tetragonal barium diselenide (space group I4/mmm) by LDA -> calculated smallest direct gap 0.900 eV
cubic hafnium silicate (space group F4̄3m), (001)-plane biaxial strain: -2.25% by HSE06@PBE -> calculated band gap 6.33 eV; vs experiment: unstrained HfSiO4 (amorphous): band gap 6.0 eV
orthorhombic zirconium silicate (space group Cmmm) by LDA -> volume 10.1 Å³/atom; vs experiment: ZrSiO4 (I41/amd): volume 10.90 Å³/atom (diffraction)
monoclinic Mo₂AlAgO₈ (space group P2/c) by PET-MAD-S 1.6 (machine-learned potential) -> shear modulus (Hill average) 39.21 GPa, Young's modulus (Hill average) 105.3 GPa, Poisson's ratio (Hill average) 0.343, longitudinal speed of sound in a polycrystal 5.446 km/s, transverse speed of sound in a polycrystal 2.663 km/s, elastic Debye temperature 395.9 K
wurtzite InN (space group P63mc) by PBE -> energy of formation 0.10 eV/atom; vs experiment: formation enthalpy -4.6 kcal/mol (wurtzite, 298 K)
hexagonal Tl₂Fe₃Ho (space group P6/mmm) by PBE -> energy of formation 0.28 eV/atom
hcp Mg (space group P63/mmc) by PBE -> volume 22.9 Å³/atom; vs experiment: volume 23.24 Å³/atom (diffraction)
MoZrCrN3 (space group P3m1) by PBE (remark: not the ground state) -> volume 10.4 Å³/atom
rhombohedral Ga₃InO₆ (space group R3) by HSE06@PBE -> calculated smallest direct gap 4.175 eV; vs experiment: In0.5Ga1.5O3 (alloy, monoclinic beta-Ga2O3 type (dominant), C2/m): band gap 4.55 eV (film)
Ti3Ge2Si (space group P63/mmc) by PET-OMAD-S (machine-learned potential) -> lowest optical phonon at the zone centre (negative if imaginary) 75.23 cm⁻¹
NaCuClI (space group P4/mmm) by PET-MAD-S 1.6 (machine-learned potential) (remark: without LO-TO splitting) -> top optical phonon 196 cm-1
monoclinic SnMgO₂ (space group P2₁/m), +0.5% uniaxial strain parallel to [010] by r²SCAN0 -> calculated smallest direct gap 4.077 eV
rhombohedral Pb₅C₃Ge₂ (space group R3m) by PBE -> density of states within about 0.2 eV of the Fermi level 0.249 states/eV per atom
tetragonal TiHf₃CN₃ (space group P4mm) by PET-OMAD-S (machine-learned potential) -> volume 11.2 Å³/atom
HfZrTi2O8 (space group P422), -4.5% uniaxial strain along [110] by r2SCAN (remark: doubtful) -> hole mass (harmonic mean over directions) 3.588 m_e
kalsilite AlKSiO₄ (space group P31c), (0001)-plane biaxial strain: -3% by PET-OMat-S (machine-learned potential) -> volume 14.2 Å³/atom; vs experiment: unstrained AlKSiO4 (P31c): volume 14.32 Å³/atom (diffraction)